Task: estimate the r²SCAN+rVV10 result for CrTlVZr (F-43m).
Answer: magnetic moment 0.00 μB per atom

Q: What does r²SCAN+rVV10 give for hexagonal BaTiS3 (P63/mmc)?
A: The formation energy is -1.97 eV per atom.

Task: estimate the r2SCAN result for La<sub>5</sub>Pb<sub>3</sub>Se (P6<sub>3</sub>/mcm).
Answer: volume 32.9 Å³ per atom

Q: What does r²SCAN+rVV10 give for C<sub>3</sub>N (R-3m)?
A: The volume is 8.2 Å³ per atom.

Task: estimate the r2SCAN result for FeCoPt2 (P4/mmm).
Answer: formation energy -0.29 eV per atom

Task: estimate the r2SCAN result for Eu<sub>3</sub>Mg (Immm).
Answer: formation energy -0.04 eV per atom

Task: estimate the HSE06 result for Cs2AuInI6 (I4/mmm).
Answer: theoretical least direct gap 1.26 eV

Q: What does G0W0@HSE06 give for CuCr2O4 (I41/amd) (start: HSE06)?
A: The band gap by G0W0 from HSE06 is 2.70 eV, the least direct gap within one spin by G0W0 from HSE06 is 2.78 eV, the splitting of the conduction edge between the spins by G0W0 from HSE06 is 1.40 eV and the splitting of the valence edge between the spins by G0W0 from HSE06 is 1.13 eV.

Task: estimate the r²SCAN+rVV10 result for Mn<sub>4</sub>S<sub>5</sub>Zn (R3m).
Answer: volume 20.7 Å³ per atom

Task: estimate the r2SCAN result for Mn<sub>3</sub>NaO<sub>6</sub> (P1) (remark: the magnetic order is undecided).
Answer: magnetic moment 0.00 μB per atom

Q: What does r2SCAN give for Heusler GdInPd<sub>2</sub>?
A: The shear modulus is 26.6 GPa and the Young's modulus is 74 GPa.

Task: estimate the r2SCAN result for CuLi<sub>5</sub>O<sub>3</sub> (C2/m).
Answer: formation energy -1.73 eV per atom

Task: estimate the r2SCAN result for Fe2CoRh (Fm-3m).
Answer: magnetic moment 2.31 μB per atom

Task: estimate the PBE result for NdPtGe (I41md).
Answer: volume 22.5 Å³ per atom

Task: estimate the HSE06 result for LaCuOTe (P4/nmm).
Answer: magnetic moment 0.00 μB per atom

Q: What does a learned potential, on a structure that the potential relaxed and DFT didn't give for CdLa<sub>2</sub>O<sub>4</sub> (I-42d)?
A: The volume by a learned potential, on a structure that it relaxed and DFT didn't is 14.75 Å³ per atom, the formation energy by a learned potential, on a structure that it relaxed and DFT didn't is -2.961 eV per atom and the energy above rivals by a learned potential, on a structure that it relaxed and DFT didn't is 91 meV per atom.

Task: estimate the r²SCAN+rVV10 result for Tl2PbSnTe4 (I-42m).
Answer: density 7.60 g/cm³ and cohesive energy 3.00 eV/atom

Q: What does PBE give for C<sub>2</sub>KLaO<sub>6</sub> (Pmc2<sub>1</sub>)?
A: The density is 3.48 g/cm³, the energy above competing phases is 9 meV/atom and the cohesive energy is 6.11 eV/atom.

Task: estimate the r²SCAN+rVV10 result for LaAuO (R-3m).
Answer: formation energy -2.33 eV per atom

Q: What does r2SCAN give for F<sub>4</sub>Tc (I-42m)?
A: The volume is 14.7 Å³ per atom.

Task: estimate the r2SCAN result for B<sub>2</sub>O<sub>6</sub>RbSb (R-3m).
Answer: magnetic moment 0.00 μB per atom

In the lab, BeF4Rb2 (Pnma) shows a volume of 16.21 Å³/atom (diffraction).
Task: estimate the PBE result for BeF<sub>4</sub>Rb<sub>2</sub> (P-3m1).
Answer: volume 19.1 Å³ per atom

Task: estimate the r2SCAN result for CaTlSn2 (P4/mmm).
Answer: density 7.35 g/cm³, energy above competing phases 73 meV/atom, cohesive energy 3.01 eV/atom and states at Fermi level 0.49 per eV per atom

Q: What does r²SCAN+rVV10 give for AgHgTe₂Tl (Cmc2₁, #36)?
A: The theoretical least direct gap is 1.44 eV.

Task: estimate the r2SCAN result for C<sub>2</sub>Mn<sub>3</sub>N<sub>4</sub>O (R3m).
Answer: formation energy -0.59 eV per atom

Q: What does r2SCAN give for AlCuZr (R-3m)?
A: The largest atomic moment is 0.63 μB, the magnetisation is 0.23 T, the size of the spin polarisation at Fermi level is 1 % and the lead of parallel spins over the best other order is 17 meV per magnetic atom.

Q: What does r²SCAN+rVV10 give for I<sub>6</sub>K<sub>2</sub>Ni (Fm-3m)?
A: The density is 4.64 g/cm³, the energy above competing phases is 93 meV/atom, the cohesive energy is 2.50 eV/atom and the states at Fermi level is 0.52 per eV per atom.

Experiment gives Tl3PS4 (Pnma) a volume of 26.53 Å³/atom (diffraction).
Task: estimate the r²SCAN+rVV10 result for Tl3PS4 (P21) (no spin).
Answer: volume 26.9 Å³ per atom

Task: estimate the HSE06 result for OSSi (R-3).
Answer: theoretical band gap 5.26 eV

Task: estimate the HSE06 result for BF<sub>7</sub>Mn<sub>2</sub> (C2).
Answer: largest atomic moment 4.12 μB, magnetisation 0.00 T and lead of parallel spins over the best other order -19 meV per magnetic atom

Task: estimate the r2SCAN result for Ba2ScSbO6 (Fm-3m).
Answer: energy to give off O2 6.61 eV per molecule and mass that the first step gives off as O2 8.9 %

Task: estimate the r2SCAN result for WRuB (Pmma).
Answer: magnetic moment 0.00 μB per atom